DFT results

Calculations on manganese cadmium zinc oxide (MnCdZnO3) (space group P-3m1) with PBEsol+SOC (remark: not the ground state) yield a total magnetic moment per atom of 0.8 μB per atom.

With PBEsol, we obtain for AlN (aluminum nitride) (space group P42/mnm) (remark: without LO-TO splitting) a highest-frequency Γ mode without LO–TO splitting of 806 cm-1. When AlN (F-43m) is measured, the highest zone-centre phonon is 646 cm⁻¹ (film, infrared spectroscopic ellipsometry).

With HSE06, we obtain for lutetium indium sulfide (Lu2InS) (space group R-3m) (remark: without LO-TO splitting) a highest-frequency Γ mode without LO–TO splitting of 304 cm-1.

With PBEsol+D3, we obtain for ZnInAsSe (space group R3m) (-0.5% biaxial strain in the (0001) plane) a V/N of 25 Å^3/atom.

Calculations on epsilon-dititanium nitride (-0.75% uniaxial strain along [110]) with WC yield a density of states within about 0.2 eV of the Fermi energy of 0.491 states/eV per atom.

With SevenNet-0 (machine-learned potential), we obtain for strontium iron germanide (SrFeGe) (space group P4/nmm) (remark: not the ground state) a V/N of 27 Å^3/atom.

With SevenNet-l3i5 (machine-learned potential), we obtain for ordered SnS0.2Se0.6Te0.2 (space group R3m) (-0.75% uniaxial strain along [0001]) an E(ε) − E(0) of 0.071 meV atom⁻¹ and a uniaxial stress σ (positive in tension) of -0.157 GPa.

With PBEsol, we obtain for ruthenium copper nickel phosphide (Ru4Cu3NiP4) (space group P-43m) (remark: doubtful) a density of states within about 0.4 eV of the Fermi energy of 0.404 states/eV per atom.

Calculations on AsSeCl (space group P3m1) with HSE06+D3 (remark: without LO-TO splitting) yield a highest-frequency Γ mode without LO–TO splitting of 290 cm-1.

Calculations on intermetallic IrAg2Cu3 (space group P2/m) with r²SCAN (remark: without LO-TO splitting) yield a highest-frequency Γ mode without LO–TO splitting of 231 cm-1.

Calculations on SnPb3STeSe2 (space group Pmm2) (-1% uniaxial strain along [100]) with r²SCAN yield an E(ε) − E(0) of 0.540 meV atom⁻¹ and a uniaxial stress σ (positive in tension) of -0.569 GPa.

Calculations on Si3Ge2Sn (space group I-4m2) (at 3 GPa) with PBEsol (remark: without LO-TO splitting) yield a highest-frequency Γ mode without LO–TO splitting of 472 cm-1.

With rigid-ion Morse (force field), we obtain for strontium zinc oxide (SrZn3O4) (space group Pm-3m) a minimum optical phonon frequency ω_min at the Γ point (imaginary modes negative) of -168.6 cm-1.

Calculations on ordered Ge0.5Si2.5C (space group Pmm2) (+3.6% uniaxial strain along [100], other dimensions held) with HSE06 yield an E(ε) − E(0) of 15.66 meV atom⁻¹ and a uniaxial stress σ (positive in tension) of 9.108 GPa.

With RPA@r2SCAN, we obtain for palladium tin fluoride (PdSnF6) (space group R-3m) (remark: doubtful: it includes the strain energy of another functional's geometry) a formation energy from the elements of -1.6 eV atom⁻¹.

Calculations on SnPt4S3Se7 (space group P3m1) with vdW-DF-cx yield a computed bandgap of 0.0 eV.

With r²SCAN, we obtain for CdGa2O4 (space group Imma) a V/N of 11 Å^3/atom.

With LDA (VWN), we obtain for cubic perovskite BaMoO3 (+1.2% biaxial strain in the (001) plane) a computed bandgap of 0.0 eV.

Calculations on intermetallic NiAu2Zn (space group P4mm) with r2SCAN+rVV10 yield a density of states within about 0.2 eV of the Fermi energy of 0.406 states/eV per atom and a Fermi velocity averaged over the Fermi surface of 7.203 10⁵ m/s.

With r2SCAN+D3(BJ), we obtain for hafnium telluride (Hf3Te2) (space group I4/mmm) a minimum optical phonon frequency ω_min at the Γ point (imaginary modes negative) of 59.91 cm-1.

With EAM (force field), we obtain for intermetallic Co2AgAl (space group P3m1) (+2% uniaxial strain along [1-100]) (remark: without LO-TO splitting) a highest-frequency Γ mode without LO–TO splitting of 295 cm-1.

Calculations on intermetallic LaZnAuAg (space group R3m) with r²SCAN yield a density of states within about 0.2 eV of the Fermi energy of 0.679 states/eV per atom, a Fermi velocity averaged over the Fermi surface of 4.761 10⁵ m/s, a direction-averaged ωp of 4.875 eV, an unscreened plasma energy in the basal plane of 5.566 eV, an intraband plasma frequency ωp (E ∥ c) of 3.059 eV and a direction-averaged resistivity scaling figure of merit (ρ0λ) of 12.06 10⁻¹⁶ Ω m².

With HSE06, we obtain for PtCuPS2 (space group Cmc21) a V/N of 17 Å^3/atom.

Calculations on YAlCO (space group R-3m) with MACE-MPA-0 (machine-learned potential) yield a bulk modulus K of 156 GPa.